DFT results

PBE+D3(BJ) run on anti-litharge CuI, uniaxial strain ε = +2% along [110] finished: strain energy = 0.076 meV/atom, uniaxial stress (tension positive) = 0.054 GPa
DFT-PBEsol run on Mo₅B₂Si (T2), pressurized to 20 GPa finished: V/N = 11.7 Å3/atom [lab value: Mo5B2Si (I4/mcm) at ambient pressure: volume 12.46 Å³/atom (diffraction)]
PET-OMat-S (machine-learned potential) run on tantalum tungsten molybdenum carbide TaW₂MoC₄ (space group #38) finished: ΔEf = -0.23 eV per atom
DFT-PBEsol run on tantalum niobium oxide TaNbO₅ (space group #65) finished: ΔEf = -2.65 eV per atom
SevenNet-0 (machine-learned potential) run on Cr2Ti2C3Si (space group P3m1) finished: elastic stiffness coefficient c11 = 59.87 GPa, elastic stiffness coefficient c12 = 380.0 GPa, elastic stiffness coefficient c13 = 182.9 GPa, elastic stiffness coefficient c33 = 313.2 GPa, elastic stiffness coefficient c44 = 76.01 GPa
DFT-PBE run on hafnium platinum silicide Hf₄PtSi₃ (space group #6) finished: a = 5.314 Å, b-axis lattice constant = 3.811 Å, lattice constant c = 7.083 Å, calculated density = 11.50 g/cm^3, mean nearest-neighbour distance = 2.607 Å, β (conventional cell) = 90.25 deg
PBEsol+D3(BJ) run on zinc-blende GaSb (space group F-43m) finished: V/N = 27.5 Å3/atom
DFT-PBEsol run on cobalt boride CoB (space group #62), -0.75% (001) biaxial strain finished: longest Co–X distance (X = first-shell neighbor) = 2.107 Å, εzz (z normal to the (001) plane) = 0.641 %